Computed values

At the DFT-PBE level, a 2D form of magnesia shows an ionization potential of 4.53 eV.
According to r2SCAN+rVV10, TaZr2N3 in I4/mmm, #139 (uniaxial strain ε = +3% along [100]) has a density of states within about 0.2 eV of the Fermi level of 0.365 states/eV per atom.
According to DFT-PBE, matlockite-type barium hydride bromide (using the BaFBr cell parameters) has a static dielectric constant of 10.2.
According to hybrid DFT (HSE06), MoCrO6 in Amm2 (+1.5% biaxial strain in the (001) plane, other dimensions held) has a calculated smallest direct gap of 3.369 eV.
At the DFT-PBEsol level, Sr2TiIrO6 in P4/mmm, #123 shows a volume of 12.0 Å³ per atom.
At the DFT-PBE level, Zn4SeTe3 in P3m1, #156 (remark: doubtful) shows a static dielectric constant of 11.9.
At the PBE0@PBE level, lithium bismuthate in R3c, #161 (using the LiNbO3 cell parameters) shows a calculated smallest direct gap of 2.977 eV. In experiments on unstrained LiBiO3 (Pccn), the optical gap is 1.8 eV (diffuse reflectance).
At the DFT-PBE level, Pt2GeSi in Pmma, #51 (-2% (001) biaxial strain) shows a density of states within about 0.2 eV of the Fermi level of 0.161 states/eV per atom.
According to DFT-PBEsol, potassium metaantimonate in Pnma, #62 (+2.4% (100) biaxial strain) has a volume of 13.1 Å³ per atom. In experiments on unstrained KSbO3 (R-3), the volume is 15.11 Å³/atom (diffraction).
According to HSE06@PBE, InAlPSb in Pmm2, #25 (uniaxial strain ε = +0.75% along [100]) has a calculated smallest direct gap of 0.911 eV.
According to DFT-PBE, Ba2BiTaO6 in R-3, #148 (+0.8% (10-10) biaxial strain) (remark: doubtful: the cells may differ in a second way, such as a distortion that only some of them made, so their differences needn't come from the stated change) has a volume of 16.2 Å³ per atom.
At the MACE-MPA-0 (machine-learned potential) level, MnNi6Pt in P4/mmm, #123 shows an elastic constant C44 of 122.9 GPa.
At the RPBE level, TiTaO4 in Cmmm, #65 shows a net magnetic moment of 0.13 μB per atom.
According to PET-OMat-S (machine-learned potential), BaLi2Se2 in I4/mmm, #139 (remark: without LO-TO splitting) has a highest zone-center phonon frequency of 379 cm⁻¹.
At the DFT-PBE level, HgZnGa4S8 in C2, #5 (under 6 GPa pressure) shows a lattice constant a of 11.79 Å, a lattice constant b of 5.121 Å, a lattice constant c of 10.23 Å, a density of 4.777 g/cm³, a mean distance to the nearest neighbour of 2.299 Å and a shortest distance from S to its first shell of neighbours of 2.277 Å.
According to EAM (force field), CoNi in Pm-3m, #221 (remark: doubtful: the cell is unstable against strain in DFT) has an elastic constant C11 of 132.0 GPa, an elastic constant C12 of 156.4 GPa and an elastic constant C44 of 114.9 GPa.